Within r2SCAN+SOC, monoclinic Be$_{2}$HgZnTe$_{4}$ (Cm) (remark: doubtful: it includes the strain energy of another functional's geometry) is found to have a formation energy of -0.36 eV per atom.
Within MACE-MPA-0 (machine-learned potential), triclinic ZnIn$_{2}$S$_{2}$Te$_{2}$ (P1) is found to have a formation energy of -0.51 eV per atom.
rhombohedral BaPbI (R$\bar{3}$m) was studied in MACE-MPA-0+D3(BJ) (machine-learned potential), where its formation energy equals -1.23 eV per atom.
Ca4Ir2InGaN2 (I4/mmm) was studied in HSE06, where its formation energy equals -0.52 eV per atom.
Within r2SCAN, Cu3RhAl4 (Cmmm) is found to have a formation energy of -0.48 eV per atom.
Within LDA, orthorhombic Al$_{2}$NP (Pmc2$_{1}$) (remark: doubtful: it includes the strain energy of another functional's geometry) is found to have a formation energy of -1.06 eV per atom.
Within PET-OMAD-S (machine-learned potential), cubic CaMgGe (F$\bar{4}$3m) is found to have a formation energy of -0.52 eV per atom.
In2Al3As3Sb2 (Imm2) was studied in r2SCAN, where its formation energy equals -0.38 eV per atom.
Within PET-OMat-S (machine-learned potential), tetragonal SrMgPtGe$_{2}$ (I$\bar{4}$m2) is found to have a formation energy of -0.64 eV per atom.
Within rSCAN, trigonal Lu$_{2}$PdAl$_{6}$ (P$\bar{3}$m1) (remark: doubtful: it includes the strain energy of another functional's geometry) is found to have a formation energy of -0.56 eV per atom.
β-diniobium nitride was studied in r2SCAN+rVV10 (remark: doubtful: it includes the strain energy of another functional's geometry), where its formation energy equals -1.14 eV per atom. Measurements on it find a formation enthalpy of -0.8832 eV/atom (298.15 K, combustion bomb calorimetry).
trigonal ZnGa$_{2}$SnO$_{6}$ (P$\bar{3}$m1) was studied in HSE06+D3(BJ) (remark: doubtful: it includes the strain energy of another functional's geometry), where its formation energy equals -1.71 eV per atom.
Within PBEsol, tetragonal MgLaZn$_{2}$In (I$\bar{4}$m2) is found to have a formation energy of -0.36 eV per atom.
monoclinic Y$_{2}$ScRh$_{3}$Ni$_{6}$ (C2/m) was studied in GAM, where its formation energy equals -0.28 eV per atom.
rhombohedral Y$_{2}$In$_{2}$Se (R$\bar{3}$m) was studied in r2SCAN, where its formation energy equals -1.09 eV per atom.
Within PET-OMat-S+D3(BJ) (machine-learned potential), orthorhombic BeZn$_{2}$Te$_{3}$ (Cmc2$_{1}$) is found to have a formation energy of -0.36 eV per atom.
tetragonal barium orthosilicate (Ba$_{2}$SiO$_{4}$) (I4/mmm) was studied in rMS-RPBEl, where its formation energy equals -2.53 eV per atom. Experiment gives Ba2SiO4 (Pnma) a formation enthalpy of -2287.8 kJ/mol (298 K).
Within vdW-DF2, Zr4TiNb3Ge4 (I-42m) is found to have a formation energy of -0.51 eV per atom.
Within PBEsol, tetragonal Ga$_{4}$PAs$_{2}$Sb (I$\bar{4}$) is found to have a formation energy of -0.26 eV per atom.
Within optPBE-vdW, HfV2CN2 (I4mm) is found to have a formation energy of -1.15 eV per atom.
trigonal TiPtTe$_{4}$ (P$\bar{3}$m1) was studied in MACE-MPA-0 (machine-learned potential) (remark: doubtful: it includes the strain energy of another functional's geometry), where its formation energy equals -0.54 eV per atom.
Cd2Pb2SSe2Te (Amm2) was studied in HSE06, where its formation energy equals -0.48 eV per atom.
Within PET-MAD-S 1.6 (machine-learned potential), monoclinic Zn$_{2}$Cd$_{2}$STe$_{3}$ (C2) is found to have a formation energy of -0.65 eV per atom.
rhombohedral Li$_{2}$CdSnBr$_{6}$ (R3) was studied in PET-MAD-S 1.6 (machine-learned potential), where its formation energy equals -1.34 eV per atom.